DFT results

Experimentally, unstrained AlN (P63mc) has a band gap of 6.0 eV (direct). With GW (G0W0@LDA), we obtain for aluminum nitride (+2% biaxial strain in the (0001) plane) a calculated lowest direct band-gap energy E_dir of 5.207 eV. With PBE0, we obtain for ordered AlSb₀.₂₅As₀.₇₅ (P4̄3m) (on the lattice of Ga4SbAs3) a calculated lowest direct band-gap energy E_dir of 2.143 eV. In the lab, In0.5Ga0.5N (alloy, wurtzite, P63mc) shows a band gap of 1.75 eV (film, 295 K, optical absorption). With HSEsol, we obtain for ordered In₀.₅Ga₀.₅N (P3m1) (at 6 GPa) a calculated lowest direct band-gap energy E_dir of 1.404 eV. Experimentally, CuGaTe2 (I-42d) has a band gap of 1.23 eV (chalcopyrite). With mBJ, we obtain for chalcopyrite copper gallium telluride a calculated lowest direct band-gap energy E_dir of 0.885 eV. As measured, unstrained SiC (cubic, F-43m) has a smallest direct gap of 6.0 eV (300 K). With GW (G0W0@PBE), we obtain for 4H-silicon carbide (+4.5% biaxial strain in the (0001) plane) a calculated lowest direct band-gap energy E_dir of 3.989 eV. In experiments on unstrained NaNbO3 (Pbcm), the smallest direct gap is 4.45 eV (295 K, spectroscopic ellipsometry). Calculations on sodium niobium oxide (R3m) (+1.5% biaxial strain in the (0001) plane, other dimensions held) with WC yield a calculated lowest direct band-gap energy E_dir of 3.510 eV. In the lab, GaP0.5As0.5 (alloy, F-43m) shows a smallest direct gap of 2.04 eV (polycrystal, 1e+17 carriers per cm³, 300 K, electroreflectance). With GW (G0W0@PBE), we obtain for ordered GaP₀.₅As₀.₅ (Pmn2₁) (-2% biaxial strain in the (001) plane) a calculated lowest direct band-gap energy E_dir of 1.902 eV. In the lab, unstrained SiO2 (P42/mnm) shows an optical gap of 8.75 eV (single crystal, 290 K, optical absorption threshold). Calculations on beta-quartz silicon dioxide (+0.5% uniaxial strain along [11-20]) with AM05 yield a calculated lowest direct band-gap energy E_dir of 6.008 eV.